Calculated properties

BiSbS3(1 0 0) [#62] by HSE06, as a correction to r²SCAN+rVV10 => ionization energy of the lowest-energy surface (HSE06) 5.81 eV, EA (HSE06) 4.20 eV
Heusler PrAg2In by r2SCAN => ρ_calc 8.66 g/cm³, ΔE vs. competing phases -5 meV/atom, N(E_F) 0.32 per eV per atom
MoAlB MAB phase(0 1 0) by the study of adsorption in HSE06 (starting from r²SCAN's structures) => adsorption energy E_ads of H at the HSE06 level -0.75 eV, adsorption energy E_ads of S at the HSE06 level -2.14 eV, hydrogen adsorption energy minus sulfur adsorption energy with the HSE06 hybrid functional 1.39 eV
Mg6Al7(10-17) [#166] by r2SCAN => surface energy σ 0.82 J m⁻²
MnFe4Ga(0 1 1) [#2] by r2SCAN => electron work function 4.17 eV
Ag2MgGeO4 [I-4], neutral O vacancy, O-rich by r2SCAN => energy of formation 3.20 eV
LaNdTe3 [#62] by HSE06 (remark: 4f levels left out) => computed band gap 0.61 eV
Si2Te [#59] by r²SCAN+rVV10 => volume per atom 25.1 Å³ per atom
GdMg [#123] by r2SCAN => magnetic moment 0.00 μB per atom [measured: GdMg (Pm-3m): net moment = 2.5 μB/atom (roughly, the net moment of a canted state, at a low temperature, by magnetisation measurements)]
PaFeAl [#189] by r2SCAN => volume per atom 17.3 Å³ per atom
Ge32TeSe31 [#221] by r2SCAN => ρ_calc 5.69 g/cm³, ΔE vs. competing phases 101 meV/atom, cohesive energy per atom 3.33 eV/atom
Rb3OF [#15] by HSE06 => computed minimum direct band gap 1.53 eV
Al4SnSb2Te(1 1 0) [#121] by r²SCAN+rVV10 => surface energy σ 0.72 J m⁻²
TiWTc2 [#225] by MS2 => volume per atom 14.8 Å³ per atom
Ir8C [Fm-3m], no spin by r2SCAN => ρ_calc 21.16 g/cm³, cohesive energy per atom 6.85 eV/atom, N(E_F) 0.962 per eV per atom
Ag3CdIn(0 1 0) [#11] by r2SCAN => energy of adsorption of OH (r²SCAN meta-GGA) 0.07 eV
ordered Sr0.5Ca0.5P [#189] by r2SCAN => r2SCAN-calculated ε_inf 6.86
KSnSb [P63mc] by r²SCAN+rVV10 => equilibrium morphology flatness 1.085, area-averaged γ of the equilibrium crystal shape (ECS) 0.51 J m⁻²
Ruddlesden–Popper Ba3Zr2O7 by HSE06 => computed minimum direct band gap 4.85 eV
Cu6Al5 [#65] by r2SCAN => volume per atom 13.4 Å³ per atom
Y2Os [#62] by r2SCAN => volume per atom 24.0 Å³ per atom
Pb2LuTaO6 [#87] by HSE06 (remark: with spin-orbit coupling) => ΔE vs. competing phases 75 meV/atom
Sr3Sc2O5Br2(0 0 1) [#139] by r2SCAN => surface energy σ 0.07 J m⁻²
MgCoSi2(0 1 0) [#63] by RPBE => RPBE E_ads(NH3, molecular) -0.88 eV